Formula, Symmetry, System, Method, Remark, Result, measured
beta-Si3N4, -, +1.5% (0001) biaxial strain, GFN1-xTB (tight binding), -, "hole mass (harmonic mean over directions) 1.793 m_e; energy relative to the unstrained cell 6.407 meV/atom; mean in-plane stress, positive in tension 5.957 GPa", -
sodium lithium niobium oxide (NaLiNb2O6), #146, "[0001] axis strained by +3%, remaining dimensions unchanged", LDA, -, hole mass (harmonic mean over directions) 2.916 m_e, -
MgCaO2, R-3m, +2% biaxial strain in the (11-20) plane, GGA-PBE, -, "hole mass (harmonic mean over directions) 0.930 m_e; energy relative to the unstrained cell 7.791 meV/atom; mean in-plane stress, positive in tension 5.013 GPa", -
cadmium zinc telluride (CdZn2Te3), #21, -, GGA-PBEsol, doubtful: the gap is so narrow that the bands may be inverted, hole mass (harmonic mean over directions) 0.256 m_e, -
magnesite (MgCO3), #167, -, GLLB-SC, -, hole mass (harmonic mean over directions) 3.559 m_e, -
SnSi5Ge6, #8, -2.4% strain applied along the [100] axis, GFN1-xTB (tight binding), doubtful: the gap is so narrow that the bands may be inverted, hole mass (harmonic mean over directions) 0.313 m_e, -
Sr2HfTiO6, Pmm2, -, GGA-PBE, doubtful, hole mass (harmonic mean over directions) 1.394 m_e, -
2H-WSe2, -, -, LDA, -, hole mass (harmonic mean over directions) 0.841 m_e, "WSe2 (monolayer, P63/mmc): hole mass 0.45 m_e (monolayer, temperature dependence of Shubnikov-de Haas oscillation amplitude)"
LiScO2, I41/amd, -, LDA, doubtful, hole mass (harmonic mean over directions) 1.360 m_e, -
2H delafossite AlCuO2, -, external pressure of 3 GPa, GGA-PBE, doubtful, hole mass (harmonic mean over directions) 5.237 m_e, "AlCuO2 (delafossite 3R, R-3m) at ambient pressure: hole mass 0.6 m_e (single crystal, in the basal plane, 300 K, ARPES)"
K2NiF4-type Sr2ZrO4, -, +2.4% (001) biaxial strain, RPBE, -, "hole mass (harmonic mean over directions) 1.604 m_e; energy relative to the unstrained cell 10.97 meV/atom; mean in-plane stress, positive in tension 4.515 GPa", -
Li2H6SeSO10, #1, -, GGA-PBEsol, doubtful, hole mass (harmonic mean over directions) 4.207 m_e, -
Al4N3F3, #5, -2% (001) biaxial strain, GGA-PBE, -, "hole mass (harmonic mean over directions) 1.790 m_e; mean in-plane stress, positive in tension -7.157 GPa", -
carobbiite (KF), -, external pressure of 10 GPa, rSCAN, doubtful, hole mass (harmonic mean over directions) 2.648 m_e, -
AlPO4, P63mc, +1.2% biaxial strain in the (0001) plane, GGA-PBE, doubtful, hole mass (harmonic mean over directions) 1.820 m_e, -
Ga2AlSbAs2, #8, -1% (001) biaxial strain, GGA-PBEsol, -, "hole mass (harmonic mean over directions) 0.106 m_e; energy relative to the unstrained cell 1.916 meV/atom; mean in-plane stress, positive in tension -1.204 GPa", -
W2Mo2SSe7, #156, -0.5% (0001) biaxial strain, GFN1-xTB (tight binding), -, "hole mass (harmonic mean over directions) 1.244 m_e; energy relative to the unstrained cell 0.534 meV/atom; mean in-plane stress, positive in tension -0.917 GPa", -
lead zirconium tin oxide (Pb2ZrSnO6), #38, -1% (001) biaxial strain, GGA-PBEsol, -, "hole mass (harmonic mean over directions) 0.612 m_e; energy relative to the unstrained cell 2.292 meV/atom; mean in-plane stress, positive in tension -2.358 GPa", -
indium aluminum nitride (InAl4N5), #166, -1.5% (0001) biaxial strain, AM05, -, "hole mass (harmonic mean over directions) 0.685 m_e; energy relative to the unstrained cell 8.075 meV/atom; mean in-plane stress, positive in tension -9.833 GPa", -
hafnium tin oxide (HfSnO4), #65, +1% strain applied along the [010] axis, rSCAN, -, hole mass (harmonic mean over directions) 1.724 m_e, -
Ge2ZrTiO8, #3, -, GGA-PBE, doubtful, hole mass (harmonic mean over directions) 3.341 m_e, -
Ge4S3Se5, C2, "+2% biaxial strain in the (001) plane, other dimensions held", GGA-PBE, -, "hole mass (harmonic mean over directions) 1.707 m_e; energy relative to the unstrained cell 2.970 meV/atom; mean in-plane stress, positive in tension 0.827 GPa", -
hafnium oxide (HfO2), #29, +2.4% (010) biaxial strain, LDA, -, hole mass (harmonic mean over directions) 1.684 m_e, -
indium scandium aluminum nitride (In2ScAl2N5), #160, -, rVV10, -, hole mass (harmonic mean over directions) 0.621 m_e, -
AlB7N8, #25, external pressure of 1 GPa, PBE+D3(BJ), doubtful, hole mass (harmonic mean over directions) 1.257 m_e, -
SrC2N2Te2, C2/c, -, GLLB-SC, doubtful, hole mass (harmonic mean over directions) 1.386 m_e, -
rubidium tin oxide (Rb4SnO4), #2, +3% strain applied along the [100] axis, WC, doubtful, hole mass (harmonic mean over directions) 2.696 m_e, -
barium titanium tin oxide (Ba3Ti2SnO9), #65, -1% (001) biaxial strain, GGA-PBE, -, "hole mass (harmonic mean over directions) 1.193 m_e; energy relative to the unstrained cell 2.757 meV/atom; mean in-plane stress, positive in tension -3.129 GPa", -
Cd4PTe2Br, Pmm2, "+2.4% uniaxial strain along [100], other dimensions held", GGA-PBE, -, "hole mass (harmonic mean over directions) 0.333 m_e; energy relative to the unstrained cell 3.463 meV/atom; uniaxial stress, positive in tension 1.366 GPa", -
gallium aluminum nitride (GaAl3N4), #215, -0.8% (001) biaxial strain, GGA-PBEsol, -, "hole mass (harmonic mean over directions) 0.943 m_e; energy relative to the unstrained cell 1.196 meV/atom; mean in-plane stress, positive in tension -2.235 GPa", -
Li4Ti2SiGeO10, #115, -, r²SCAN, -, hole mass (harmonic mean over directions) 1.553 m_e, -
lead tin titanium oxide (PbSnTi2O6), #123, with the lattice vectors of PbSnZr2O6, revPBE, -, hole mass (harmonic mean over directions) 0.683 m_e, -